| compound | symmetry | system | method | remark | volume [Å³/atom] | measured |
|---|---|---|---|---|---|---|
| Mo2MnVPt4 | Cmmm | - | r2SCAN+rVV10 | doubtful | 15 | - |
| β-MoGe2 | I4/mmm | -1.6% uniaxial strain along [001] | SevenNet-0 (machine-learned potential) | - | 15 | unstrained MoGe2 (Pnma): volume 15.65 Å³/atom (diffraction) |
| KCsLiVTe4 | I-4 | - | PET-MAD-S 1.6+D3(BJ) (machine-learned potential) | - | 37 | - |
| Ca4H5F3 | P-43m, no. 215 | - | r2SCAN | - | 13 | - |
| Ga5P4As | R3m, no. 160 | - | PBEsol | - | 21 | - |
| Ca4S3Se | Pm-3m, no. 221 | - | PET-OMAD-S (machine-learned potential) | - | 23 | - |
| K3NaMoWO8 | P3m1, no. 156 | - | MACE-MPA-0 (machine-learned potential) | - | 19 | - |
| Sc2ZnIn | Fm-3m, no. 225 | - | AM05 | - | 20 | - |
| FeTaO4 (iron(III) tantalate) | I-4m2, no. 119 | -1.2% biaxial strain parallel to (001) | r2SCAN | - | 12 | - |
| Hf3PbO8 | I-42m, no. 121 | - | r2SCAN | - | 12 | - |
| YPdAlSi2 | I-4m2 | - | PBEsol | - | 17 | - |
| TiSi (titanium monosilicide) | P4/mmm, no. 123 | - | PET-MAD-S 1.6 (machine-learned potential) | - | 14 | - |
| HgGa2Se4 | P-42m | - | B1WC | - | 25 | - |
| Nb2TiCN2 | I4/mmm | - | PBEsol | - | 10 | - |
| Na2HgSiS4 | I-42m, no. 121 | - | HISS+SOC | - | 24 | - |
| NbCrMo | Imma, no. 74 | - | SevenNet-0 (machine-learned potential) | - | 16 | - |
| SiSe2 (silicon diselenide) | I-42d, no. 122 | +3.6% biaxial strain parallel to (001) | PBEsol | - | 26 | unstrained SiSe2 (Ibam): volume 28.25 Å³/atom (diffraction) |
| Mg5S3SeTe | Imm2, no. 44 | - | PET-MAD-S 1.6 (machine-learned potential) | - | 25 | - |
| WMnRuAl | F-43m, no. 216 | - | MACE-MPA-0 (machine-learned potential) | - | 14 | - |
| Ba2RuAgC | P4/mmm, no. 123 | - | LDA | - | 25 | - |
| BeZn4S3Te2 | R3m, no. 160 | -1% biaxial strain parallel to (10-10) | r2SCAN+D3(BJ)-ATM | - | 22 | - |
| Mg2SiO4 (magnesium orthosilicate) | Fd-3m, no. 227 | - | SCAN+rVV10 | - | 9 | volume 9.36 Å³/atom (diffraction) |
| ZrTiSi | I4/mmm, no. 139 | -1.2% biaxial strain parallel to (001) | r2SCAN | - | 17 | - |
| Pb2NbO4 | I4/mmm, no. 139 | - | PBEsol | doubtful: two programs disagree under PBEsol | 15 | - |